First-principles data

trigonal Al2InO6Sc (P-3m1, No. 164), P = 9 GPa; GGA-PBEsol; static permittivity: 12
α-Ga2O3; GGA-PBEsol; static permittivity: 15; vs expt.: Ga2O3 (alpha, corundum, R-3c): static permittivity 12.14 (film, in the basal plane, 300 K, infrared ellipsometry with LST relation)
cubic GeO4Ti (F-43m, No. 216); GGA-PBEsol; static permittivity: 5
α-AgAlO2; GGA-PBEsol; static permittivity: 11
MgZnO2 (I41/amd), +0.5% uniaxial strain along [100]; GGA-PBEsol; static permittivity: 16
hexagonal F6Rb2Th (P-62m, No. 189), lattice fixed to that of K2ThF6; GGA-PBEsol; static permittivity: 7
rhombohedral STeW (R3m, No. 160), P = 2 GPa; PBE+D3(BJ); static permittivity: 17
tetragonal AlO4Ta (I-4m2, No. 119), under biaxial strain of -2% in the (001) plane; GGA-PBE; static permittivity: 15
trigonal CaMg2Sb2 (P-3m1, No. 164), uniaxial strain ∥ [11-20]: -0.5%; GGA-PBE; static permittivity: 18
trigonal BiI3 (P-31m, No. 162); PBE+D3(BJ); static permittivity: 14; vs expt.: BiI3 (R-3): static permittivity 8.6 (along c)
monoclinic ordered Sc0.8Al0.2N (C2/m, No. 12); r2SCAN+D3(BJ)-ATM; static permittivity: 44
ClK, lattice fixed to that of RbCl; GGA-PBE; static permittivity: 9; vs expt.: unstrained ClK (NaCl structure, Fm-3m): static permittivity 4.68
GaN; PBE+D3(BJ)-ATM; static permittivity: 11; vs expt.: static permittivity 8.9 (wurtzite)
tetragonal PbTiO3 (P4mm), +2% biaxial strain in the (001) plane; r²SCAN; static permittivity: 74; vs expt.: unstrained PbTiO3 (tetragonal perovskite, P4mm): static permittivity 200 (298 K)
Sc8InGaAl2N12 (P-1), -1.5% biaxial strain in the (001) plane; GGA-PBE (remark: doubtful); static permittivity: 45
cubic AsB; LDA; static permittivity: 10
wurtzite AlP; GGA-PBE; static permittivity: 10; vs expt.: AlP (zincblende, F-43m): static permittivity 9.8
tetragonal GeLuNbO8Si (I-4m2, No. 119), P = 8 GPa; GGA-PBE; static permittivity: 16
wurtzite AlN (P63mc); LDA; static permittivity: 9; vs expt.: static permittivity 8.9
orthorhombic Al3As2Sb (Imm2, No. 44), uniaxial strain ∥ [100]: +1.6%; GGA-PBEsol (remark: doubtful); static permittivity: 13
NaCl-type BrNa, P = 2 GPa; GGA-PBE; static permittivity: 6; vs expt.: BrNa (Fm-3m) at ambient pressure: static permittivity 6.28
rhombohedral N2SiZn (R-3m, No. 166); GGA-PBEsol; static permittivity: 42
rhombohedral Al2MgO4 (R3m, No. 160); GGA-PBE; static permittivity: 9; vs expt.: Al2MgO4 (spinel): static permittivity 8.75 (ceramic, microwave frequency, sintered at 1460 C)
antifluorite Rb2S (Fm-3m, No. 225); GGA-PBE; static permittivity: 7
rhombohedral GeLi8O6 (R-3, No. 148); GGA-PBEsol; static permittivity: 11
KBBF (BBe2F2KO3) (R32, No. 155), under biaxial strain of -0.75% in the (0001) plane; GGA-PBE; static permittivity: 6
MgCdZn2S4 (P3m1), -2% biaxial strain in the (0001) plane; GGA-PBEsol; static permittivity: 8
hexagonal Br2IK3 (P-6m2, No. 187), lattice fixed to that of Tl3Br2I; GGA-PBEsol; static permittivity: 5
monoclinic Al2NP (Cm, No. 8); GGA-PBEsol (remark: doubtful); static permittivity: 13
tetragonal ordered Sc0.5In0.5N (P4/mmm, No. 123); GGA-PBEsol (remark: doubtful); static permittivity: 62
spinel N4Zr3; GGA-PBEsol (remark: doubtful); static permittivity: 113; vs expt.: N4Zr3 (amorphous): static permittivity 36 (film, grown by atomic layer deposition)
fluorite-type O2Si (Fm-3m, No. 225); LDA; static permittivity: 33; vs expt.: O2Si (amorphous, fused silica): static permittivity 4 (DC)